{"compound": "Hf3RuGa2", "space_group": "P4/mmm", "method": "r2SCAN", "volume [Å³/atom]": 17.7}
{"compound": "K2TlInCl8", "space_group": "I-4", "method": "PBEsol+D3(BJ)", "volume [Å³/atom]": 27.7}
{"compound": "Ba2N2I", "space_group": "C2/c", "system": "on the lattice of Ba2N2Br", "method": "PBEsol", "density of states within about 0.2 eV of the Fermi level [states/eV per atom]": 0.428}
{"compound": "AlB3N3As", "space_group": "R3m", "method": "AM05", "volume [Å³/atom]": 8.8}
{"compound": "CaSb2SnO6", "space_group": "R3", "method": "r2SCAN", "remark": "doubtful", "volume [Å³/atom]": 16.5}
{"compound": "Sc2Mn2RuSn", "space_group": "C2/m", "method": "HISS", "net magnetic moment [μB/atom]": 1.29}
{"compound": "ordered Cd0.75Mg0.25S0.25Te0.75", "space_group": "R3m", "method": "PBEsol", "elastic Debye temperature [K]": 172.8}
{"compound": "In4N3P", "space_group": "Cm", "method": "PBEsol", "formation energy [eV/atom]": 0.06}
{"compound": "RbIO3", "space_group": "R3m", "method": "HSE06", "remark": "doubtful: two programs disagree under PBEsol", "computed band gap [eV]": 4.26, "measured": "optical gap 4.0 eV (at an unstated temperature)"}
{"compound": "Cs2PbBrI3", "space_group": "Immm", "method": "HSE06", "computed smallest direct gap [eV]": 2.470}
{"compound": "AgSn2Bi3", "space_group": "Cc", "method": "r2SCAN", "density of states within about 0.4 eV of the Fermi level [states/eV per atom]": 0.184}
{"compound": "SrPbSSe", "space_group": "P4/mmm", "method": "HSE06", "volume [Å³/atom]": 28.6}
{"compound": "Rh2NiZn4", "space_group": "I4/mmm", "method": "HSE06", "density of states within about 0.2 eV of the Fermi level [states/eV per atom]": 0.130}
{"compound": "BaIrNiAu", "space_group": "R3m", "method": "MACE-MPA-0 (machine-learned potential)", "lowest optical phonon at the zone centre (negative if imaginary) [cm⁻¹]": 43.93}
{"compound": "ordered Al3Mo0.5W0.5Co2", "space_group": "I4/mmm", "method": "revTPSS", "remark": "doubtful: it includes the strain energy of another functional's geometry", "formation energy [eV/atom]": -0.38}
{"compound": "Fe2CoPtNi2", "space_group": "P4mm", "system": "-1.6% biaxial strain in the (110) plane", "method": "r2SCAN+rVV10", "computed band gap [eV]": 0.00}